compound, symmetry, system, experimental value, method, remark, mean atomic volume [A^3/atom]
HfZrO4, "P-4m2, tetragonal", -1.5% biaxial strain parallel to (001), -, rev-vdW-DF2, -, 11
HfZr2TaSi4, "Pmmm, orthorhombic", under 3 GPa pressure, -, PET-MAD-S 1.6 (machine-learned potential), -, 17
WVAs2Cl2, "P-6m2, hexagonal", under 2 GPa pressure, -, PBE+D3(BJ), -, 17
Sm2Co12P7, P-6, -, -, PBE, -, 12
Ni3GeSi2, "Pmm2, orthorhombic", +2% biaxial strain parallel to (001), -, MACE-MPA-0 (machine-learned potential), -, 12
Sb2STe2, "R3m, rhombohedral", +1% biaxial strain parallel to (0001), -, PET-MAD-S 1.6+D3(BJ) (machine-learned potential), -, 30
CsGeI2Br, "Pmmm, orthorhombic", -, -, PET-OMAD-S (machine-learned potential), -, 37
ScAlN2, P4/mmm, +3% biaxial strain in the (100) plane, -, PBE, -, 11
FeCl2, "C2/m, monoclinic", -, FeCl2 (R-3m): volume = 21.91 Å³/atom (diffraction), rev-vdW-DF2, not the ground state, 21
MgZnSe2, "Cm, monoclinic", -1.6% biaxial strain parallel to (100), -, PBEsol, -, 24
Ba2LaSbO6, "C2/m, monoclinic", under 6 GPa pressure, -, PBEsol, -, 15
Pb2ScNbO6, "Amm2, orthorhombic", -, -, MACE-MPA-0 (machine-learned potential), -, 15
TiTaRuCu, "F-43m, cubic", -2.4% biaxial strain parallel to (001), -, PBE, -, 15
FeB-type YNi, "Pnma, orthorhombic", under 2.5 GPa pressure, YNi (Pnma) at ambient pressure: volume = 20.34 Å³/atom (diffraction), PBEsol, -, 19
InGaN2, Cm, -, -, PBE, -, 14
YNi2B2C, "I4/mmm, tetragonal", under 10 GPa pressure, -, SevenNet-0 (machine-learned potential), -, 10
Rb3MgFe2F9, "P63/mmc, hexagonal", -, -, PBE+U, -, 15
Pb2ZrSnO6, Amm2, -1% biaxial strain in the (100) plane, -, PBEsol, -, 14
Cd6TeS3Se2, Cm, -, -, PBE, -, 29
Sc2Ge2Te5, P-3m1, -3% biaxial strain in the (0001) plane, -, rVV10, -, 29
α-Ti, "P63/mmc, hexagonal", -, volume = 17.66 Å³/atom (diffraction), EAM (force field), -, 18
WMoAl10, "P312, trigonal", -1% [11-20] uniaxial strain, -, PET-OMAD-S (machine-learned potential), -, 15
SiO2, "C2/c, monoclinic", -, SiO2 (P3221): volume = 12.56 Å³/atom (diffraction), PET-OMAD-S+D3(BJ) (machine-learned potential), -, 14
YScInN3, "Cmcm, orthorhombic", -, -, SevenNet-0+D3(BJ) (machine-learned potential), -, 13
Pd2AuLi, "Fm-3m, cubic", -, -, PET-MAD-S 1.6 (machine-learned potential), -, 15
NbWCN, "P3m1, trigonal", -, -, PBE, -, 11
Co2AlBi, "P21, monoclinic", -, -, PBE, -, 15
hcp Au, -, +1.6% biaxial strain parallel to (11-20), unstrained Au (P63/mmc): volume = 17.77 Å³/atom (diffraction), PBE, -, 18
Ti4Ga2CN, "P-3m1, trigonal", -, -, SevenNet-0 (machine-learned potential), -, 13
KLaZr2O6, P4/mmm, -, -, PBEsol, -, 14
W2SSe3, "P3m1, trigonal", +1% [1-100] uniaxial strain, -, PBE+D3(BJ), -, 19
TiMoC, "R3m, rhombohedral", -, -, PBE, -, 13